Q: What does DFT-PBE give for a two-dimensional crystal of Hf<sub>2</sub>Zr<sub>2</sub>Te<sub>3</sub>Se<sub>3</sub>S<sub>2</sub>?
A: The mean nearest-neighbor separation is 2.650 Å, the thickness d from the bottommost to the topmost atom is 3.804 Å, the lattice parameter a is 7.587 Å, the length of lattice vector b is 7.628 Å, the average bond length from S to its 3 closest atoms is 2.549 Å and the average bond length from Te to its 3 closest atoms is 2.919 Å.

Q: What does DFT (LDA) give for AlGaSb<sub>2</sub> (No. 115)?
A: The theoretical bandgap is 0.45 eV.

Task: estimate the DFT-PBEsol result for a neutral lanthanum-on-hafnium antisite (La<sub>Hf</sub>) in KLaHf<sub>2</sub>O<sub>6</sub> (No. 121) (calculated in a cell of 40 atoms) (remark: doubtful: the moment doesn't fit the electron count, so bands are partly filled on this k-mesh).
Answer: total spin moment m<sub>s</sub> of the cell 0.860 μ_B and maximum local spin moment 0.080 μ_B

Q: What does PBEsol+D3 give for a Mg<sub>3</sub>ZnCd<sub>2</sub>Te<sub>6</sub>(010) slab (No. 8) (20.4 Å thick) (remark: doubtful: it includes the strain energy of another functional's geometry)?
A: The surface energy is 0.48 J/m^2.

Task: estimate the DFT-PBE result for a TiSi(010) slab (No. 65) (16.8 Å thick).
Answer: work function 3.57 eV

Q: What does WC give for neutral interstitial vanadium in VNiSi (No. 216) (calculated in a cell of 24 atoms) (remark: doubtful: the average over energy may be far from the value at the Fermi level itself, and can even change the other way)?
A: The D(E) averaged from about 0.4 eV below to about 0.4 eV above E<sub>F</sub> is 1.046 states/eV per atom.

Q: What does PET-OMAD-S (machine-learned potential) give for a LiAsSe<sub>2</sub>(010) slab (No. 9) (5.4 Å thick)?
A: The surface energy is 0.15 J/m^2.

Q: What does DFT-PBEsol give for a PtNiCuAl<sub>2</sub>(11-20) slab (No. 156) (8.1 Å thick)?
A: The mean nearest-neighbor separation is 2.430 Å, the vertical distance between the film's topmost and bottommost nuclei is 6.207 Å and the shortest nearest-neighbor distance is 2.369 Å.

Q: What does PBE+D3(BJ) give for a neutral Al-on-Te antisite (4-fold site) in NaAlTe2 (Amm2) (36-atom cell)?
A: The average outward relaxation of the first-neighbor shell around the defect is -0.031 Å and the maximum host-atom displacement Δr<sub>max</sub> is 0.116 Å.

Task: estimate the r²SCAN+rVV10 result for NbS2 (R-3m).
Answer: D(E) averaged from about 0.2 eV below to about 0.2 eV above E<sub>F</sub> 0.539 states/eV per atom and mean Fermi velocity ⟨v<sub>F</sub>⟩ 4.823 10⁵ m/s

Q: What does DFT-PBE give for WMo<sub>7</sub>N<sub>8</sub> (No. 187)?
A: The lattice parameter a is 2.862 Å and the c is 22.86 Å.

Task: estimate the DFT-PBE result for pseudobrookite MgTi<sub>2</sub>O<sub>5</sub> (remark: doubtful: it includes the strain energy of another functional's geometry).
Answer: enthalpy of formation -3.02 eV/atom
In the lab, it shows a formation enthalpy of -2508 kJ/mol (powder, 298 K, quoted from thermochemical tables).

Task: estimate the HSE06@PBE result for a two-dimensional crystal of CdZnCl<sub>4</sub>.
Answer: valence band maximum below the vacuum level 8.95 eV

Task: estimate the DFT-PBE result for a (111) film of Nb3Sn (about 7 Å thick).
Answer: theoretical bandgap 0.00 eV

Task: estimate the MACE-MPA-0 (machine-learned potential) result for Sn<sub>2</sub>GeSiO<sub>8</sub> (No. 10).
Answer: θ<sub>D</sub> from the mean sound velocity 650.8 K

Task: estimate the PET-OMat-S (machine-learned potential) result for TaNb2Cr3N6 (P31m).
Answer: Voigt–Reuss–Hill shear modulus 38.83 GPa, VRH-averaged elastic modulus E 109.3 GPa, highest phonon frequency at q = 0 for the cell used in the calculation 569.2 cm⁻¹, NbCrN<sub>2</sub>–TaCrN<sub>2</sub> mixing energy (P3m1 endmembers as reference) -4.267 meV atom⁻¹, VRH Poisson's ratio 0.407 and v<sub>L</sub> (polycrystal) 5.956 km/s